{"compound": "calcite CaCO3", "space_group": "R-3c", "system": "+1.5% biaxial strain in the (10-10) plane", "lab value": "unstrained CaCO3 (R-3c): volume 12.20 Å³/atom (diffraction)", "method": "DFT-r2SCAN", "cell volume per atom [Å^3/atom]": 12.5}
{"compound": "In1 Pd1 Ti1", "space_group": "P63/mmc, no. 194", "method": "DFT-HSE06", "density of electronic states g(E) within roughly 0.2 eV on either side of the Fermi level [states/eV per atom]": 0.505}
{"compound": "MgCd5HfO8", "space_group": "Immm", "method": "DFT-PBEsol", "polycrystalline longitudinal elastic wave velocity vl [km s⁻¹]": 4.997, "transverse elastic wave velocity in the polycrystal [km s⁻¹]": 2.485, "ΘD (elastic) [K]": 351.5}
{"compound": "CaTaNO2", "space_group": "P4mm", "method": "SevenNet-0+D3(BJ) (machine-learned potential)", "remark": "doubtful: it relaxed to a cell whose proportions differ from the given one's by over 8%", "bulk modulus [GPa]": 150}
{"compound": "Ce1 Fe1 Ge3", "space_group": "I4mm, no. 107", "system": "ε_[001] = +1%, uniaxial", "method": "DFT (LDA)", "cell volume per atom [Å^3/atom]": 17.3}
{"compound": "Cd1 S2 Sn1", "space_group": "C2, no. 5", "system": "lattice fixed to that of SnHgS2", "method": "DFT-PBEsol", "theoretical minimum direct energy gap [eV]": 1.084}
{"compound": "Co1 Pt1", "space_group": "P4/nmm, no. 129", "lab value": "Co1 Pt1 (P4/mmm): formation enthalpy -25 kJ/mol (thermochemical compilation)", "method": "MS-PBEl", "formation energy per atom [eV atom⁻¹]": -0.08}
{"compound": "Mo1 Nb1 V6", "space_group": "Amm2, no. 38", "method": "DFT-r2SCAN", "λ": 1.343, "electronic mean free path ℓ at 300 K [nm]": 1.616}
{"compound": "Ga1 In2 La3", "space_group": "P-3m1, no. 164", "method": "DFT-r2SCAN", "cell volume per atom [Å^3/atom]": 29.6}
{"compound": "ordered CuIn0.5Ga0.5TeSe", "space_group": "Fmm2, no. 42", "method": "AM05", "remark": "doubtful: it includes the strain energy of another functional's geometry", "formation energy per atom [eV atom⁻¹]": -0.32}
{"compound": "MgCdHf2O6", "space_group": "Amm2", "method": "r2SCAN+D3(BJ)", "conduction-band effective mass [m_e]": 0.45}
{"compound": "B1 tantalum carbide", "lab value": "volume 11.04 Å³/atom (diffraction)", "method": "N12", "cell volume per atom [Å^3/atom]": 10.7}